## Co1 H3 Zr1 (space group Cmcm, orthorhombic)
DFT-LDA results
remark: doubtful
formation enthalpy: -0.64 eV atom⁻¹

## cubic ZrO2
optB86b-vdW results
remark: doubtful: it includes the strain energy of another functional's geometry
formation enthalpy: -3.65 eV atom⁻¹
experiment: ZrO2 (phase not stated): formation enthalpy -1097.5 kJ/mol, or -3.7916 eV/atom (298 K)

## Mo1 N2 Zr1 (space group P-3m1, trigonal)
revTPSS results
remark: doubtful: it includes the strain energy of another functional's geometry
formation enthalpy: -0.90 eV atom⁻¹

## Br4 Fe1 Rb1 (space group P4/mmm, tetragonal)
r²SCAN+rVV10 results
remark: doubtful: it includes the strain energy of another functional's geometry
formation enthalpy: -1.21 eV atom⁻¹

## Ba2 O6 Pb1 Sn1 (space group P4/mmm, tetragonal)
GGA-PBE results
formation enthalpy: -1.84 eV atom⁻¹

## As1 Ga1 Mg3 (space group Pm-3m, cubic)
GGA-PBEsol results
formation enthalpy: 0.08 eV atom⁻¹

## tetragonal gamma-LiAlO2
optB88-vdW results
formation enthalpy: -2.99 eV atom⁻¹
experiment: formation enthalpy -1190 kJ/mol (298 K, Kubaschewski's thermochemical tables)

## cubic TaN
PET-OMAD-S (machine-learned potential) results
formation enthalpy: -1.08 eV atom⁻¹
experiment: TaN (hexagonal): formation enthalpy -251 kJ/mol (298 K)